Computed values

r2SCAN predicts that ordered Ga0.5Al0.5As0.75Sb0.25 [#35] has a cell length a of 8.197 angstrom, a b-axis length of 8.204 angstrom and a lattice parameter c of 5.792 angstrom.
r2SCAN predicts that Cl substituting for S in Cd2Hg2STe3 [R3m] (1 in 4) has a cell length a of 4.606 angstrom, a lattice parameter c of 44.01 angstrom, a mean distance between the dopant and its 4 nearest neighbours of 3.071 angstrom and a volume change per atom of 2.435 %.
r2SCAN predicts that Zr substituting for La (Zr_La) (8-fold site) in SrMg4La5 [#123] (site fraction 1/20) has a cell length a of 4.000 angstrom, a lattice parameter c of 21.22 angstrom, a mean distance between the dopant and its 8 nearest neighbours of 3.177 angstrom and a volume change per atom of -1.704 %.
r2SCAN gives ordered W0.5Mo0.5Ge0.5Si1.5 [#63] a cell length a of 4.575 angstrom, a b-axis length of 7.898 angstrom, a lattice parameter c of 9.163 angstrom, a mass per unit volume of 8.761 g/cm³, a mean nearest-neighbour distance of 2.599 angstrom and a minimum interatomic distance of 2.575 angstrom.
r2SCAN gives Si substituting for C (Si_C) (next to 4 Ta and 2 W) in Ta5WC6 [#12] (site fraction 1/18) a cell length a of 10.53 angstrom, a b-axis length of 3.180 angstrom, a lattice parameter c of 9.006 angstrom, a mean distance between the dopant and its 6 nearest neighbours of 2.442 angstrom and a volume change per atom of 3.243 %.
HSE06 gives Cd2Zn4S3Se3 [#156] a cell length a of 4.016 angstrom and a lattice parameter c of 20.04 angstrom.
r2SCAN predicts that bismuth indate [#161] has a cell length a of 5.862 angstrom and a lattice parameter c of 14.61 angstrom.
r2SCAN predicts that Sc3CoIn [P63/mmc] has a cell length a of 6.891 angstrom and a lattice parameter c of 5.088 angstrom.
r2SCAN predicts that Al substituting for Sn (Al_Sn) in Pd6Sn2P [#157] (site fraction 1/12) has a cell length a of 6.935 angstrom, a lattice parameter c of 3.446 angstrom, a mean distance between the dopant and its 9 nearest neighbours of 2.633 angstrom and a volume change per atom of -0.861 %.
r2SCAN predicts that S substituting for P in In3P2O8 [I-43d] (1 in 8) has a cell length a of 11.26 angstrom, a mean distance between the dopant and its 4 nearest neighbours of 1.483 angstrom and a volume change per atom of 2.640 %.
r2SCAN gives Si substituting for Al (Si_Al) in aluminum diboride [#191] (site fraction 1/8) a cell length a of 2.994 angstrom, a lattice parameter c of 3.290 angstrom, a mean distance between the dopant and its 12 nearest neighbours of 2.399 angstrom and a volume change per atom of 0.748 %.
HSE06 predicts that Sc6ReO12 [R-3] has a cell length a of 9.241 angstrom and a lattice parameter c of 8.687 angstrom. When it is measured, a = 9.248, c = 8.72 Å (single crystal, single-crystal X-ray diffraction).
r2SCAN predicts that Na2PtS2 [#71] has a cell length a of 3.526 angstrom, a b-axis length of 6.702 angstrom, a lattice parameter c of 8.419 angstrom, a mass per unit volume of 5.094 g/cm³, a mean nearest-neighbour distance of 2.604 angstrom and a minimum interatomic distance of 2.358 angstrom.
r2SCAN predicts that Ti2Fe4AlGa [Pmma] (remark: doubtful: the cells may be in different spin or electronic states, so their differences needn't come from the stated change) has a cell length a of 4.208 angstrom, a b-axis length of 5.677 angstrom and a lattice parameter c of 8.416 angstrom.
PBEsol gives Mn4AlC2As [#187] a cell length a of 2.908 angstrom and a lattice parameter c of 11.70 angstrom.
PBEsol gives Ag2F5 [#15] a cell length a of 13.71 angstrom, a b-axis length of 5.130 angstrom, a lattice parameter c of 5.964 angstrom, a mass per unit volume of 5.015 g/cm³, a mean nearest-neighbour distance of 2.074 angstrom and a ∠(a, c) of the conventional cell of 101.0 degrees.
PBEsol predicts that Cs2MnFeC6N6 [#139] has a cell length a of 7.012 angstrom and a lattice parameter c of 9.916 angstrom.
r2SCAN predicts that Fe substituting for Bi (Fe_Bi) in Sr3BiO6 [#148] (site fraction 1/4) has a cell length a of 6.061 angstrom, a lattice parameter c of 14.89 angstrom, a mean distance between the dopant and its 6 nearest neighbours of 1.829 angstrom and a volume change per atom of -3.914 %.
PBEsol predicts that Ru substituting for Ti (Ru_Ti) in dititanium carbide [#141] (site fraction 1/16) has a cell length a of 5.996 angstrom, a lattice parameter c of 8.506 angstrom, a mean distance between the dopant and its 3 nearest neighbours of 2.068 angstrom and a volume change per atom of -2.106 %.
r2SCAN gives Bi substituting for Ca (Bi_Ca) in CaMnF6 [#149] (site fraction 1/6) a cell length a of 5.094 angstrom, a lattice parameter c of 4.867 angstrom, a mean distance between the dopant and its 6 nearest neighbours of 2.272 angstrom and a volume change per atom of 1.274 %.
r2SCAN predicts that Ga substituting for Ge (next to 2 Ge, 4 Hf and 3 Zr) in HfZrGe2 [Pmc21] (1 in 16) has a cell length a of 3.900 angstrom, a b-axis length of 5.377 angstrom, a lattice parameter c of 7.049 angstrom, a mean distance between the dopant and its 9 nearest neighbours of 2.779 angstrom and a volume change per atom of 0.022 %.
r2SCAN predicts that Sn substituting for Al in Ag7Al [Fm-3m] (1 in 4) has a cell length a of 8.201 angstrom, a mean distance between the dopant and its 12 nearest neighbours of 2.966 angstrom and a volume change per atom of 1.389 %.
r2SCAN gives CuI2O6 [P21] a cell length a of 5.598 angstrom, a b-axis length of 5.124 angstrom and a lattice parameter c of 9.277 angstrom.
r2SCAN predicts that BaMg9Al3 [#2] has a cell length a of 5.822 angstrom, a b-axis length of 7.716 angstrom and a lattice parameter c of 7.766 angstrom.
r2SCAN predicts that Ge substituting for Al (Ge_Al) (site 1 of 3) in Pd4NiAl5 [#123] (site fraction 1/20) has a cell length a of 3.008 angstrom, a lattice parameter c of 15.22 angstrom, a mean distance between the dopant and its 8 nearest neighbours of 2.658 angstrom and a volume change per atom of 0.348 %.
PBEsol predicts that BaWFeP2 [#119] has a cell length a of 3.835 angstrom, a lattice parameter c of 13.03 angstrom, a mass per unit volume of 7.606 g/cm³, a mean nearest-neighbour distance of 2.551 angstrom and a minimum interatomic distance of 2.364 angstrom.
r2SCAN+D3(BJ) predicts that Ga substituting for Sn (Ga_Sn) (next to 3 S and 3 Se) in ordered VSnS2.5Se1.5 [#6] (site fraction 1/4) has a cell length a of 6.366 angstrom, a b-axis length of 3.478 angstrom, a lattice parameter c of 11.60 angstrom, a mean distance between the dopant and its 6 nearest neighbours of 2.595 angstrom and a volume change per atom of -1.001 %.
PBEsol predicts that a (10-10) film of TiCu2 (about 7 Å thick) has a cell length a of 2.512 angstrom, a b-axis length of 4.195 angstrom, a mean nearest-neighbour distance of 2.443 angstrom and a geometric thickness (center to center of the outermost atoms) of 6.037 angstrom.
HSE06 predicts that Cd substituting for Al in GeAl2O4 [Ama2] (1 in 12) has a cell length a of 8.176 angstrom, a b-axis length of 9.690 angstrom, a lattice parameter c of 4.994 angstrom, a mean distance between the dopant and its 4 nearest neighbours of 2.160 angstrom and a volume change per atom of 1.986 %.
r2SCAN gives Y substituting for Hf (Y_Hf) (13-fold site) in Hf4RhAu [#123] (site fraction 1/16) a cell length a of 3.249 angstrom, a lattice parameter c of 11.21 angstrom, a mean distance between the dopant and its 13 nearest neighbours of 3.115 angstrom and a volume change per atom of 1.296 %.
PBEsol gives Chevrel phase PuMo6Se8 a cell length a of 9.272 angstrom and a lattice parameter c of 11.87 angstrom. In the lab, it shows a = 9.48, c = 11.91 Å (rhombohedral, hexagonal axes).
r2SCAN predicts that W substituting for Ti in TiAg4 [C2/m] (1 in 6) has a cell length a of 9.151 angstrom, a b-axis length of 4.018 angstrom, a lattice parameter c of 6.471 angstrom, a mean distance between the dopant and its 12 nearest neighbours of 2.859 angstrom and a volume change per atom of -0.002 %.